First-principles data

* AlScLa2O6 (P-6m2): GGA-PBE ΔEf -3.29 eV per atom
* Au3KS2 (C2/m), (001) plane strained biaxially by -0.75%: HSE06@PBE calculated band gap 2.05 eV
* Sn2AgMg2 (I4_1/amd): SevenNet-0 (machine-learned potential) (remark: doubtful: it relaxed to a cell whose proportions differ from the given one's by over 8%) elastic stiffness constant C44 3.03 GPa, polycrystalline Poisson's ratio ν (Hill average) 0.462, polycrystalline longitudinal elastic wave velocity vl 2.956 km/s, transverse acoustic velocity vT in polycrystalline form 0.782 km/s, Debye temperature ΘD from the average sound velocity 92.04 K
* Mo2S2SeTe (P3m1), +2.4% biaxial strain in the (0001) plane: PBE+D3(BJ) lattice strain perpendicular to the (0001) planes -1.145 %
* GaScYN3 (P3m1): revPBE calculated minimum direct band gap 1.823 eV
* PbSi7C4Ge4 (P3m1): rev-vdW-DF2 cell volume per atom 15.8 Å^3/atom
* Na2AuAlCl6 (P4/mmm): GGA-PBEsol crystallographic density Dx 3.176 g/cm³, mean nearest-neighbour (NN) spacing 2.528 angstrom, cell length a 4.943 angstrom, unit cell dimension c 10.33 angstrom, average of the 6 shortest interatomic distances from the Au site 2.629 angstrom
* HfZn2GeO6 (R3): GGA-PBE directionally averaged hole effective mass (harmonic mean) 3.485 m_e
* GeSi2N4 (Imma), +2.4% uniaxial strain along [100]: PBE0@PBE calculated band gap 3.73 eV
* Te2P2O9 (Cc): PBE0@PBE calculated band gap 5.85 eV; vs experiment: band gap 4.3 eV
* SnGeSi10 (Cm): GGA-PBE directionally averaged hole effective mass (harmonic mean) 0.196 m_e
* VMoS4 (P-6m2): rev-vdW-DF2 electronic DOS in a window of about ±0.2 eV centered on the Fermi energy 0.361 states/eV per atom, spin polarisation in the vicinity of the Fermi level -31.95 %, highest spin magnetic moment among all atomic sites 0.629 μ_B